DFT results

When Pb2SnSSe2 [P-3m1] is calculated with DFT (r2SCAN), the lattice constant a is 4.284 Å, the lattice constant c is 10.50 Å, the density is 7.196 g/cm³ and the mean distance to the nearest neighbour is 3.005 Å.

When hexagonal YSH [P6₃/mmc, no. 194] (-1% biaxial strain in the (11-20) plane) is calculated with hybrid DFT (HSE06) (remark: without LO-TO splitting), the top optical phonon is 1241 cm⁻¹.

When rhombohedral Sr₂AuO₂Br [R3̄m, no. 166] is calculated with HSE06+BSE, the binding energy of the lowest direct exciton is 0.949 eV, the energy of the lowest bright exciton is 2.945 eV and the refractive index at 589 nm with excitons is 2.075.

When trigonal MoSn₃S₇Se [P3m1, no. 156] is calculated with TPSS, the density of states within about 0.4 eV of the Fermi level is 0.250 states/eV per atom.

When trigonal Y₃AsS₂ [P3̄m1, no. 164] is calculated with DFT-PBEsol, the resistivity at 300 K is 23.3 μΩ cm.

When monoclinic LiCu₂VS₃Se [Cm, no. 8] is calculated with DFT (r2SCAN) (remark: doubtful), the hole mass (harmonic mean over directions) is 0.812 m_e.

We ran HISS on NbPd2Cu [P4/mmm] (remark: doubtful: it relaxed to a cell whose proportions differ from the given one's by over 8%) and found that its net moment is 0.54 μB per atom.

Measurements on CaAuP (P63/mmc) find a volume of 20.47 Å³/atom (diffraction). When hexagonal CaAuP [P6₃/mmc, no. 194] is calculated with DFT (LDA), the volume is 19.8 Å³ per atom.